Calculated properties

When ordered BiTeI0.75Cl0.25 in Cm, #8 is calculated with PET-OMat-S+D3(BJ) (machine-learned potential) (remark: without LO-TO splitting), the top zone-centre optical mode is 168 cm-1.
We ran r2SCAN+SOC on In1 Ir2 Si1 Sr2 in P4mm, #99 and found that its electronic density of states near the Fermi level (within about 0.2 eV) is 0.457 states/eV per atom.
When Co1 Ir5 in P4/mmm, #123 is calculated with r2SCAN+rVV10, the net spin moment is 0.34 μ_B/atom.
When Al1 Ta1 Ti1 W1 in Pmmm, #47 is calculated with DFT (PBEsol), the formation energy from the elements is -0.12 eV per atom.
When P1 Rb1 Sn1 in P3m1, #156 is calculated with WC, the calculated energy gap is 0.60 eV.
We ran r2SCAN meta-GGA on Cu1 Mo1 Zr2 in P4/mmm, #123 (on the lattice of Zr2MoAu) and found that its avg. NN distance rNN is 2.907 Å and its ⟨dNN⟩ (Cu site, 14-fold coordination) is 3.133 Å.
We ran HSE06 hybrid DFT on NiAs-type SnCu in P63/mmc (+3% shear strain between [0001] and [11-20]) and found that its electronic density of states near the Fermi level (within about 0.2 eV) is 0.269 states/eV per atom, its Fermi velocity averaged over the Fermi surface is 13.25 10⁵ m/s, its total energy per atom referenced to zero strain is 3.682 meV/atom and its shear stress τ is 1.915 GPa.
When SrZrO2S in P4mm is calculated with r2SCAN meta-GGA, the calculated energy gap is 3.50 eV.
When Ga1 Ru6 Sn4 Zn1 in P6/mmm, #191 is calculated with DFT (PBEsol), the stiffness matrix element C44 is 63.65 GPa and the largest local magnetic moment (spin contribution) is 0.475 μB.
We ran PET-OMat-S (machine-learned potential) on Au1 V2 in C2/m, #12 (-0.8% uniaxial strain along [001]) and found that its lowest zone-center optical phonon frequency (negative if imaginary) is 92.59 cm-1.
When TiWAu in P-3m1 is calculated with DFT (PBEsol), the formation energy from the elements is -0.10 eV per atom.
When ordered TiCd0.75Hg0.25 in I4/mmm, #139 is calculated with BEEF-vdW, the electronic density of states near the Fermi level (within about 0.2 eV) is 0.786 states/eV per atom, the spin polarization P close to the Fermi level is 16.13 % and the largest local magnetic moment (spin contribution) is 0.794 μB.
When Ge1 O6 Sr1 Te1 in P312, #149 is calculated with DFT (PBEsol), the cell volume per atom is 13.5 Å^3/atom. In experiments on it, the volume is 13.34 Å³/atom (diffraction).
When C2 Ga2 Hf1 Mo3 in P3m1, #156 is calculated with r2SCAN meta-GGA, the electronic density of states near the Fermi level (within about 0.2 eV) is 0.426 states/eV per atom.
We ran DFT (PBEsol) on Al2 Ga1 In3 N6 in P3m1, #156 (+1.2% biaxial strain in the (0001) plane) and found that its lowest zone-center optical phonon frequency (negative if imaginary) is 54.86 cm-1.
We ran SOGGA11 on Al1 Ga1 In2 N3 Sb1 in Pm, #6 and found that its electronic density of states near the Fermi level (within about 0.4 eV) is 0.164 states/eV per atom and its mixing energy relative to In2Ga2N3Sb and In2Al2N3Sb in the Pm structure is 11.90 meV/atom.
We ran MGGAC on Pb5SSe2Te2 in R3m (remark: doubtful) and found that its conduction-band effective mass is 0.24 m₀.
We ran PET-OMat-S (machine-learned potential) on Cu1 Ga2 Ni1 in I-4m2, #119 (remark: without LO-TO splitting) and found that its top zone-centre optical mode is 219 cm-1.
We ran PET-OMAD-S (machine-learned potential) on Cd1 Pb4 S1 Se4 in I-4m2, #119 and found that its cell volume per atom is 35.4 Å^3/atom.
We ran rVV10 on O3 Sn1 Ti1 in P21/m, #11 (+1.2% biaxial strain in the (010) plane) and found that its cell volume per atom is 15.2 Å^3/atom.
We ran SCAN on Al1 Hf1 Ir1 Mg1 in F-43m, #216 and found that its cell volume per atom is 15.9 Å^3/atom.
When TiGeO4 in I-4m2 (+1% biaxial strain in the (001) plane) is calculated with PET-OMAD-S (machine-learned potential), the cell volume per atom is 11.1 Å^3/atom.
When C4 La1 Y1 in Cmmm, #65 is calculated with PET-OMat-S (machine-learned potential) (remark: without LO-TO splitting), the top zone-centre optical mode is 1661 cm-1.
When Pt1 S10 Sn2 Ti2 in P-3m1, #164 is calculated with TM, the hole effective mass mh* harmonically averaged over directions is 1.357 m₀.
When As1 N1 Y2 in P4/mmm, #123 is calculated with RPA@r2SCAN (remark: doubtful: the cell and its end members may not have kept one structure), the mixing energy relative to YN and YAs in the Fm-3m structure is 472.5 meV/atom.
We ran DFT (PBEsol) on Ir1 Pt1 Sn4 in P4/mmm, #123 (-1.6% biaxial strain in the (001) plane) and found that its lowest zone-center optical phonon frequency (negative if imaginary) is 88.52 cm-1.
We ran DFT (PBEsol) on LiAgS in F-43m (remark: without LO-TO splitting) and found that its top zone-centre optical mode is 267 cm-1.
We ran DFT (PBEsol) on Al2 Cl1 Cu1 Se3 in Cm, #8 (remark: without LO-TO splitting) and found that its top zone-centre optical mode is 459 cm-1.
When H2 S1 Sn1 in Cm, #8 is calculated with rVV10 (remark: doubtful), the c is 7.253 Å.
When ordered Zr0.5Ti0.5Cu2In in P4/mmm, #123 is calculated with AM05, the electronic density of states near the Fermi level (within about 0.2 eV) is 0.418 states/eV per atom.
When Sc3GaO in P63/mmc is calculated with MACE-MPA-0 (machine-learned potential) (remark: without LO-TO splitting), the top zone-centre optical mode is 603 cm-1.
When C2 Co1 Cr2 Fe3 Ga2 in Fmmm, #69 is calculated with SevenNet-0 (machine-learned potential), the cell volume per atom is 11.0 Å^3/atom.